Calculated properties

BLYP run on cubic TiMnRhGe [F-43m] finished: longitudinal acoustic velocity (polycrystalline average) = 5.497 km s⁻¹, aggregate shear-wave velocity V_S = 2.820 km s⁻¹, Debye temperature derived from elastic moduli = 389.1 K
PBEsol run on trigonal Al2B2P3N [P3m1] finished: average DOS within approximately ±0.2 eV of the Fermi level = 0.121 states/eV per atom, Hill shear modulus = 89.70 GPa, modulus of elasticity (Hill average) = 220.7 GPa, elastic stiffness coefficient c11 = 250.9 GPa, elastic stiffness coefficient c12 = 67.15 GPa, elastic stiffness coefficient c13 = 64.51 GPa
LDA run on IrAu7 [Fm-3m] (remark: doubtful: it includes the strain energy of another functional's geometry) finished: formation energy per atom = 0.18 eV/atom
rVV10 run on monoclinic C2H6Zn [P2_1/c], at a pressure of 1 GPa finished: average volume per atom = 8.8 Å3/atom [measured: C2H6Zn (P21/c) at ambient pressure: volume = 10.61 Å³/atom (150 K, diffraction)]
PBEsol run on monoclinic TiNbSi4 [C2/m], ε_biax = +3% in the (001) plane, all other strains zero finished: average DOS within approximately ±0.4 eV of the Fermi level = 0.454 states/eV per atom, strain energy E_s = 23.76 meV atom⁻¹, mean biaxial stress (tension positive) = 8.517 GPa
r2SCAN run on Kr [Fm-3m] finished: calculated band gap = 8.05 eV [measured: Kr (solid): band gap = 11.6 eV (ionization to conduction band bottom)]
GAM run on orthorhombic Rb2AgCl [Cmcm], in the Cs2AgCl lattice finished: calculated band gap = 0.00 eV
LDA run on rhombohedral NaBiTi2O6 [R3], biaxial ε_∥ = -1.2%, (0001) plane finished: calculated band gap = 2.57 eV [measured: unstrained Na0.5Bi0.5TiO3 (alloy, R3c): optical gap = 3.03 eV (ceramic, direct-gap Tauc extrapolation, UV-visible Tauc plot)]